Computed values

| Crystal | Space group | System | measured | Method | Remark | Result |
|---|---|---|---|---|---|---|
| monoclinic MgHg3Ge2Se8 | No. 5 | - | - | HSE06@PBE | - | computed lowest direct bandgap 1.235 eV |
| HfSeTe | - | 2D sheet, biaxial in-plane strain ε = +4.8% | - | LDA | - | computed lowest direct bandgap 0.833 eV |
| hexagonal WMoS4 | No. 187 | - | WMoS4 (alloy, P63/mmc): band gap = 1.4 eV (photoluminescence at ambient conditions) | B3PW91 | - | computed band gap 1.81 eV |
| monoclinic Hf3W3C5 | No. 8 | - | - | PBE | - | near-Fermi-level density of states (DOS, window half-width ≈ 0.4 eV) 0.360 states/eV per atom |
| hcp Cu | No. 194 | (0001) biaxial strain, ε = -1% | unstrained Cu (Fm-3m): volume = 11.81 Å³/atom (diffraction) | PBE | - | volume per atom 11.7 A^3/atom |
| NaSb2NbO6 | P4mm | at 1 GPa | - | MACE-MPA-0+D3(BJ) (machine-learned potential) | - | volume per atom 14.4 A^3/atom |
| 2H-ZnSe | - | - | volume = 22.39 Å³/atom (diffraction) | PET-OMat-S+D3(BJ) (machine-learned potential) | - | volume per atom 22.7 A^3/atom |
| α-Mn2O3 | No. 206 | under uniaxial strain of +0.75% in the [001] direction | unstrained Mn2O3 (Pbca): ordered moment = 3.1 μB (for Mn, 2 K, neutron powder diffraction) | PBEsol | - | maximum spin magnetic moment on a single atom 3.281 μ_B; ΔE vs. the undeformed cell 0.350 meV atom⁻¹; σ (uniaxial, tension positive) 1.558 GPa |
| cubic TaFe2 | No. 227 | - | - | EAM (force field) | - | vL (polycrystal) 5.295 km/s; aggregate shear-wave velocity VS 2.739 km/s; ΘD (elastic) 387.9 K |
| orthorhombic Co3Ag | No. 47 | (001) biaxial strain, ε = -1.5% | - | PBE | - | computed band gap 0.00 eV |
| tetragonal InSe | No. 140 | - | InSe (phase not stated): density = 5.55 g/cm³ | r²SCAN | - | a-axis lattice constant 8.149 Å; lattice constant c 6.822 Å; D_calc 5.682 g/cm³; average nearest-neighbor distance 2.819 Å; minimum distance from In to its nearest neighbors 2.621 Å; longest In–X distance (X = first-shell neighbor) 3.465 Å |
| trigonal ZnSiN2 | No. 156 | at 3 GPa | - | LDA | - | volume per atom 10.1 A^3/atom |
| monoclinic InAlPAs | No. 6 | under uniaxial strain of -1.5% in the [010] direction | - | mBJ | - | computed lowest direct bandgap 1.694 eV |
| monoclinic MoCu5 | No. 8 | - | - | LDA | - | E_form 0.18 eV per atom |
| HfWO4 | Pmn21 | -1.2% biaxial strain in the (001) plane | - | WC | - | volume per atom 11.7 A^3/atom |
| In7GaAs8 | Pm | -0.75% biaxial strain in the (001) plane | - | LDA | - | volume per atom 26.5 A^3/atom |
| AuH4CoO4 | P-1 | - | - | HSE06 | - | magnetic moment per atom 0.20 μB/atom |
| trigonal ScAlN2 | No. 164 | [1-100]–[0001] shear strain: +3.6% | - | MACE-MPA-0 (machine-learned potential) | - | ΔE vs. the undeformed cell 5.720 meV atom⁻¹; shear component of the stress tensor 5.101 GPa |
| hexagonal MnMoN2 | No. 187 | at 3 GPa | - | rVV10 | - | magnetic moment per atom 0.00 μB/atom |
| trigonal VFeC | No. 156 | - | - | PBEsol | - | E_form -0.18 eV per atom |
| orthorhombic Ag2GaAlS4 | No. 39 | - | - | PBEsol | doubtful | harmonic mean of the directional hole effective masses 0.885 m₀ |
| tetragonal InNaO | No. 123 | (001) biaxial strain, ε = +2% | - | PET-OMAD-S (machine-learned potential) | - | volume per atom 17.3 A^3/atom |
| La5Ni6Ga11 | Cmmm | - | - | PBE | - | E_form -0.59 eV per atom |
| tetragonal CuScO2 | No. 123 | - | - | r²SCAN | - | near-Fermi-level density of states (DOS, window half-width ≈ 0.2 eV) 0.304 states/eV per atom; Fermi velocity averaged over the Fermi surface 5.081 10⁵ m/s |
| orthorhombic MoFeP | No. 62 | under uniaxial strain of +1% in the [001] direction | - | PBEsol | - | a-axis lattice constant 5.833 Å; unit-cell parameter b 3.623 Å; lattice constant c 6.726 Å; D_calc 8.540 g/cm³; average nearest-neighbor distance 2.276 Å; minimum distance from P to its nearest neighbors 2.199 Å |
| xenotime-type ScPO4 | - | (001) biaxial strain, ε = +1% | unstrained ScPO4 (I41/amd): optical gap = 7.5 eV (powder, exciton peak in VUV luminescence excitation spectrum) | PBE | - | computed band gap 4.46 eV |
| tetragonal Re2MoO9 | No. 123 | - | - | MACE-MPA-0 (machine-learned potential) | - | bulk modulus B 207 GPa |
| trigonal Mn3Al2Ge4O14 | No. 150 | - | - | r²SCAN | - | maximum spin magnetic moment on a single atom 4.610 μ_B |
| orthorhombic PtNi2 | No. 63 | - | - | WC | - | near-Fermi-level density of states (DOS, window half-width ≈ 0.4 eV) 1.450 states/eV per atom; spin polarization near EF -43.89 %; maximum spin magnetic moment on a single atom 0.705 μ_B |
| hexagonal KCdSb | No. 186 | - | - | PET-OMat-S (machine-learned potential) | - | volume per atom 40.6 A^3/atom |
| tetragonal K2NiF4 | No. 139 | - | ordered moment = 2 μB (K2NiF4 type, for Ni) | AM05 | - | maximum spin magnetic moment on a single atom 1.681 μ_B |
| tetragonal ZrHfO4 | No. 115 | - | - | PBEsol | - | computed band gap 4.27 eV |